Computed values

At the r²SCAN level, BaVAsO₆ [#163] shows an effective mass of electrons of 1.17 m_e.
According to GGA-PBEsol, CuAu-type In₀.₅Ga₀.₅P (+2.4% biaxial strain in the (001) plane, other dimensions held) has an effective mass of electrons of 0.06 m_e. As measured, In0.5Ga0.5P (alloy, F-43m) has an electron mass of 0.092 m_e (film, optically detected cyclotron resonance).
According to optB88-vdW, AsFCl₂ [#8] (at 1 GPa) has an effective mass of electrons of 0.83 m_e.
According to rev-vdW-DF2, C7H8N4S [P21] has an effective mass of electrons of 6.06 m_e.
According to mBJ, YCuS₂ [#156] has an effective mass of electrons of 0.90 m_e.
According to GGA-PBEsol, La₃Y₂LuO₉ [#156] (-1.5% biaxial strain in the (10-10) plane) has an effective mass of electrons of 1.94 m_e.
At the BLYP level, Mg3Cd2HgSe6 [P3m1] shows an effective mass of electrons of 0.09 m_e.
At the r²SCAN level, LaScAl₂O₆ [#123] (at 3 GPa) shows an effective mass of electrons of 0.81 m_e.
At the rVV10 level, C8H18N2O4 [C2/m] (at 1 GPa) shows an effective mass of electrons of 2.23 m_e.
At the LDA level, MgSn₅O₆ [#99] (at 3 GPa) (remark: doubtful: the gap is so narrow that the bands may be inverted) shows an effective mass of electrons of 0.29 m_e.
According to GGA-PBEsol, Ba₃GeSe₄ [#123] has an effective mass of electrons of 0.22 m_e.
At the rVV10 level, C₂H₈MgN₂O₄S₂ [#14] shows an effective mass of electrons of 0.71 m_e.
At the r2SCAN+D3(BJ) level, alpha-tetrathiafulvalene (C6H4S4) [P21/c] (+0.5% biaxial strain in the (001) plane) (remark: doubtful) shows an effective mass of electrons of 1.35 m_e.
At the GGA-PBEsol level, In₂PbS₅ [#1] (on the lattice of In2SnS5) shows an effective mass of electrons of 0.21 m_e.
According to r²SCAN, BaAgSbO₄ [#112] has an effective mass of electrons of 0.49 m_e.
At the LAK level, MgSn₄Te₅ [#87] shows an effective mass of electrons of 0.27 m_e.